## Mg2HgSSe2 [I-4m2]
DFT-PBEsol results
E_f: -0.92 eV atom⁻¹

## rock salt NbC [Fm-3m]
DFT-r2SCAN results
D(E) averaged from about 0.2 eV below to about 0.2 eV above EF: 0.354 states/eV per atom
mean magnitude of the group velocity on the Fermi surface: 8.444 10⁵ m/s

## MoIr [P-3m1]
DFT-PBE results
E_f: -0.07 eV atom⁻¹

## antifluorite K2Te
DFT-r2SCAN results
average volume per atom: 45.1 Å3/atom
measured: volume 45.15 Å³/atom (diffraction)